Computed values

- CoB (space group Cmcm), -1.2% uniaxial strain along [100]: PBE cell volume per atom 7.8 Å3/atom [observed: unstrained CoB (Pnma): volume 7.86 Å³/atom (diffraction)]
- MgMn4S6 (space group R-3): MACE-MPA-0 (machine-learned potential) cell volume per atom 17.8 Å3/atom
- WMo3S4Se4 (space group P3m1), -1.2% biaxial strain in the (0001) plane: PBE+D3(BJ) cell volume per atom 18.1 Å3/atom
- BaO6SrTi2 (space group Fm-3m), (111) biaxial strain, ε = +1.5%: MACE-MPA-0 (machine-learned potential) cell volume per atom 13.0 Å3/atom
- Au7In3Sn2Bi3 (space group P3m1), -0.5% biaxial strain in the (0001) plane: PET-MAD-S 1.6 (machine-learned potential) cell volume per atom 24.5 Å3/atom
- Nb2AsP (space group Pc), -1.5% biaxial strain in the (001) plane: PET-OMat-S (machine-learned potential) cell volume per atom 16.8 Å3/atom
- γ-GaSe (space group R3m), (0001) biaxial strain, ε = +2%: PBE+D3 cell volume per atom 25.8 Å3/atom [observed: unstrained GaSe (P63/mmc): volume 24.13 Å³/atom (diffraction)]
- Nb7P8Ta (space group Fmm2): MACE-MPA-0 (machine-learned potential) cell volume per atom 15.5 Å3/atom
- ZnGeN2 (space group P3m1): TPSS cell volume per atom 11.8 Å3/atom [observed: ZnGeN2 (Pna21): volume 11.40 Å³/atom (diffraction)]
- O2PbSeZr (space group P4/mmm), 7.5 GPa: PBEsol cell volume per atom 17.5 Å3/atom
- CdS5Zn4 (space group R3m): SevenNet-0 (machine-learned potential) cell volume per atom 21.3 Å3/atom
- Fe9PtPd2 (space group P4/mmm): EAM (force field) cell volume per atom 12.4 Å3/atom